DFT results

Be₂CuAlS₄ (I-42m); PET-MAD-S 1.6 (machine-learned potential); cell volume per atom: 16.4 Å3/atom
HfRuFeSi (Imm2); DFT-HSE06; cell volume per atom: 13.6 Å3/atom
LaAgOSe (P4/nmm), -1% uniaxial strain along [001]; vdW-DF2; cell volume per atom: 22.1 Å3/atom
magnesium boron nitride (P4/mmm); DFT-r2SCAN; cell volume per atom: 10.7 Å3/atom [measured: Mg3BN3 (P63/mmc): volume 12.46 Å³/atom (diffraction)]
BaTl₂As₂ (R-3m); DFT-r2SCAN; cell volume per atom: 32.1 Å3/atom
PtNiGeSi (Pmm2), P = 5 GPa; DFT-r2SCAN; cell volume per atom: 13.5 Å3/atom
ScMn₅ (F-43m); DFT-PBEsol (remark: not the ground state); cell volume per atom: 12.3 Å3/atom
Cs₂Hg₃Ti₂S₈ (P-1); DFT-HSE06; cell volume per atom: 29.9 Å3/atom
Sc5Cr (Cmmm); DFT-PBEsol (remark: not the ground state); cell volume per atom: 21.5 Å3/atom
La₆InAgZn₄ (I4/mmm), [001] axis strained uniaxially by +2.4%; DFT-r2SCAN; cell volume per atom: 27.6 Å3/atom
Ta₅Mo (P2/m); r²SCAN+D3(BJ)-ATM+SOC; cell volume per atom: 17.4 Å3/atom
Sc₄CS₃ (Cmmm); DFT-HSE06; cell volume per atom: 16.4 Å3/atom
Cu₁₀InSn (C2/m), (010) plane strained biaxially by -2.4%; DFT-r2SCAN; cell volume per atom: 12.8 Å3/atom
BaLa₂SnO₆ (R3), [0001] axis strained uniaxially by +1.5%; DFT-PBEsol; cell volume per atom: 16.7 Å3/atom
HfPtSi (Pnma); BEEF-vdW; cell volume per atom: 16.3 Å3/atom [measured: volume 15.91 Å³/atom (diffraction)]
CaNi2LiZn2 (P-3m1); HSE03; cell volume per atom: 16.8 Å3/atom
WAlO₄ (C2/m), (001) plane strained biaxially by -2%; DFT-r2SCAN; cell volume per atom: 9.7 Å3/atom [measured: unstrained WAlO4 (C2/m): volume 9.78 Å³/atom (diffraction)]
Zn₂ScNO₂ (Cmc2₁); DFT-r2SCAN; cell volume per atom: 12.4 Å3/atom
Si₂GeSn (Cm), [010] axis strained uniaxially by -0.5%; GFN1-xTB (tight binding); cell volume per atom: 24.3 Å3/atom
Nb₄Co₄Ga₂BiSb (I-4); mBEEF; cell volume per atom: 16.2 Å3/atom
antiperovskite tetracobalt nitride; PET-OMat-S (machine-learned potential); cell volume per atom: 10.3 Å3/atom
AuCuZn2 (Pmmn); vdW-DF2; cell volume per atom: 16.6 Å3/atom [measured: AuCuZn2 (Fm-3m): volume 14.38 Å³/atom (diffraction)]
SrAu₂GeS₂Se₂ (C2); AM05; cell volume per atom: 25.8 Å3/atom
Zn₂SnS₄ (I-42m); M06-SX; cell volume per atom: 22.3 Å3/atom
BiScO3 (R3c); Hartree-Fock (remark: doubtful); cell volume per atom: 15.4 Å3/atom [measured: BiScO3 (C2): volume 13.73 Å³/atom (diffraction)]
Ru₂Ag (R32); DFT-r2SCAN; cell volume per atom: 14.6 Å3/atom
Zr₂TiTe₂ (Cmcm); rVV10; cell volume per atom: 25.2 Å3/atom
MoPt₄ (I4/m); DFT (LDA); cell volume per atom: 14.8 Å3/atom
KRbRuS₂Cl₄ (I-4m2); r²SCAN+D3(BJ); cell volume per atom: 24.9 Å3/atom
beta-W-type Nb₃In, (110) plane strained biaxially by +1%; DFT-HSE06; cell volume per atom: 18.5 Å3/atom [measured: unstrained Nb3In (Pm-3n): volume 18.64 Å³/atom (diffraction)]
MgZn2O3 (I-4m2), at 4 GPa; DFT-r2SCAN; cell volume per atom: 11.5 Å3/atom
Ga₄NPAs₂ (P-4m2); DFT-r2SCAN; cell volume per atom: 18.8 Å3/atom